Simulation summary

| Compound | Symmetry | System | Method | Remark | Result | experimental value |
|---|---|---|---|---|---|---|
| WAg5 | R32 | - | DFT (r2SCAN) | - | lowest optical phonon at the zone centre (negative if imaginary) 55.98 cm⁻¹ | - |
| Y3AgGa2 | P4/mmm | - | DFT-PBEsol | - | density of states within about 0.2 eV of the Fermi level 0.685 states/eV per atom; shear modulus (Hill average) 31.73 GPa; Young's modulus (Hill average) 83.12 GPa; elastic constant C11 103.1 GPa; elastic constant C12 45.76 GPa; elastic constant C13 66.88 GPa | - |
| LaPd4In2 | I4/mmm | - | DFT (r2SCAN) | - | resistivity from phonons at 300 K (in the basal plane) 15.21 μΩ cm; resistivity from phonons at 300 K (along c) 16.95 μΩ cm; electron-phonon coupling constant λ 0.381; electrons' mean free path at 300 K 9.079 nm | - |
| HfTiC2 | Pmmn | - | DFT (r2SCAN) | - | density of states within about 0.2 eV of the Fermi level 0.129 states/eV per atom | - |
| Sc4AlGaN2 | P-6m2 | fixed Sc4InGaN2 cell | hybrid DFT (HSE06) | - | density of states within about 0.2 eV of the Fermi level 0.427 states/eV per atom | - |
| ScPdAg | Fmm2 | - | DFT (r2SCAN) | - | density of states within about 0.4 eV of the Fermi level 0.514 states/eV per atom; highest zone-centre vibration of the computed cell 240.4 cm⁻¹ | - |
| ScZrIr2 | Cmmm | - | hybrid DFT (HSE06) | - | calculated band gap 0.00 eV | - |
| NS | P21/c | at 3 GPa | HSE06+D3 | doubtful: a label or description may not fit the structure that was computed | lattice constant a 4.297 Å; lattice constant b 4.504 Å; lattice constant c 6.749 Å | NS (P21/c): a = 4.153, b = 4.439, c = 7.637 Å (295 K, on the paper's own axes) |
| In2Ga2S3Se | R3m | +2% biaxial strain in the (0001) plane | r²SCAN+D3(BJ) | - | energy relative to the unstrained cell 6.593 meV/atom; mean in-plane stress, positive in tension 2.066 GPa | - |
| Nb5Cu | P4/mmm | - | DFT (LDA) | - | density of states within about 0.2 eV of the Fermi level 0.925 states/eV per atom | - |
| In6Si5 | R-3c | - | hybrid DFT (HSE06) | - | elastic Debye temperature 311.9 K | - |
| Pt3Ag | C2/m | - | DFT (r2SCAN) | - | density of states within about 0.4 eV of the Fermi level 1.037 states/eV per atom | - |